{"compound": "scandium zirconium nitride Sc2ZrN3", "space_group": "#71", "method": "DFT (r2SCAN)", "lattice parameter along the a axis [angstrom]": 3.203, "unit cell dimension b [angstrom]": 4.516, "unit-cell parameter c [angstrom]": 9.605, "calculated density [g/cm³]": 5.334, "average nearest-neighbour interatomic distance [angstrom]": 2.258, "shortest center-to-vertex distance in the N coordination polyhedron [angstrom]": 2.258}
{"compound": "Ta-Ir-Cu compound TaIr2Cu", "space_group": "#139", "method": "DFT (r2SCAN)", "lattice parameter along the a axis [angstrom]": 4.013, "unit-cell parameter c [angstrom]": 7.176, "calculated density [g/cm³]": 18.07, "average nearest-neighbour interatomic distance [angstrom]": 2.692}
{"compound": "Pt2IBr3", "space_group": "#1", "method": "DFT (r2SCAN)", "lattice parameter along the a axis [angstrom]": 6.349, "unit cell dimension b [angstrom]": 6.740, "unit-cell parameter c [angstrom]": 8.774, "calculated density [g/cm³]": 6.851, "average nearest-neighbour interatomic distance [angstrom]": 2.472, "shortest center-to-vertex distance in the I coordination polyhedron [angstrom]": 2.569}
{"compound": "Y-W compound YW5", "space_group": "#10", "method": "DFT (r2SCAN)", "lattice parameter along the a axis [angstrom]": 4.530, "unit cell dimension b [angstrom]": 4.590, "unit-cell parameter c [angstrom]": 5.462, "calculated density [g/cm³]": 16.20, "average nearest-neighbour interatomic distance [angstrom]": 2.752, "average bond length from Y to its 14 closest atoms [angstrom]": 3.023}
{"compound": "Be2Zn3SSe4", "space_group": "R3m", "system": "at 2 GPa", "method": "DFT (r2SCAN)", "lattice parameter along the a axis [angstrom]": 3.791, "unit-cell parameter c [angstrom]": 46.70, "calculated density [g/cm³]": 4.817, "average nearest-neighbour interatomic distance [angstrom]": 2.281, "shortest center-to-vertex distance in the Be coordination polyhedron [angstrom]": 2.204, "first-shell Be bond distance (max.) [angstrom]": 2.293}
{"compound": "KCd2InSe4", "space_group": "I-42m", "method": "DFT (r2SCAN)", "lattice parameter along the a axis [angstrom]": 6.900, "unit-cell parameter c [angstrom]": 10.36, "calculated density [g/cm³]": 4.679, "average nearest-neighbour interatomic distance [angstrom]": 2.678, "average bond length from Se to its 3 closest atoms [angstrom]": 2.660}
{"compound": "yttrium scandium indium nitride YSc3InN5", "space_group": "#44", "method": "hybrid DFT (HSE06)", "lattice parameter along the a axis [angstrom]": 3.253, "unit cell dimension b [angstrom]": 4.613, "unit-cell parameter c [angstrom]": 16.26, "calculated density [g/cm³]": 5.560, "average nearest-neighbour interatomic distance [angstrom]": 2.264}
{"compound": "hafnium titanium indium carbide HfTi2InC", "space_group": "#123", "method": "DFT (r2SCAN)", "lattice parameter along the a axis [angstrom]": 4.259, "unit-cell parameter c [angstrom]": 4.469, "calculated density [g/cm³]": 8.214, "average nearest-neighbour interatomic distance [angstrom]": 2.327, "average bond length from Ti to its 2 closest atoms [angstrom]": 2.130}
{"compound": "niobium arsenide NbAs2", "space_group": "#12", "method": "DFT (r2SCAN)", "lattice parameter along the a axis [angstrom]": 9.374, "unit cell dimension b [angstrom]": 3.418, "unit-cell parameter c [angstrom]": 7.839, "calculated density [g/cm³]": 7.375, "average nearest-neighbour interatomic distance [angstrom]": 2.609, "∠(a, c) of the conventional cell [deg]": 119.5, "experimental value": "a = 9.354, b = 3.381, c = 7.799 Å (on the paper's own axes), density 7.41 g/cm³ (monoclinic)"}
{"compound": "hafnium indium nitride Hf2InN", "space_group": "#194", "system": "(11-20)-plane biaxial strain: +2%", "method": "DFT (r2SCAN)", "lattice parameter along the a axis [angstrom]": 3.274, "unit-cell parameter c [angstrom]": 15.07, "calculated density [g/cm³]": 11.72, "average nearest-neighbour interatomic distance [angstrom]": 2.468, "shortest center-to-vertex distance in the Hf coordination polyhedron [angstrom]": 2.247, "first-shell Hf bond distance (max.) [angstrom]": 2.288, "experimental value": "unstrained Hf2InN (Cr2AlC type, P63/mmc): c = 14.74 Å"}
{"compound": "beryllium mercury zinc sulfide BeHgZn2S4", "space_group": "#160", "method": "DFT (r2SCAN)", "lattice parameter along the a axis [angstrom]": 3.784, "unit-cell parameter c [angstrom]": 38.05, "calculated density [g/cm³]": 4.948, "average nearest-neighbour interatomic distance [angstrom]": 2.266, "shortest center-to-vertex distance in the S coordination polyhedron [angstrom]": 2.078, "first-shell S bond distance (max.) [angstrom]": 2.523}
{"compound": "sodium thorium arsenide Na2ThAs2", "space_group": "#164", "method": "DFT (r2SCAN)", "lattice parameter along the a axis [angstrom]": 4.489, "unit-cell parameter c [angstrom]": 7.558, "calculated density [g/cm³]": 5.388, "average nearest-neighbour interatomic distance [angstrom]": 2.924}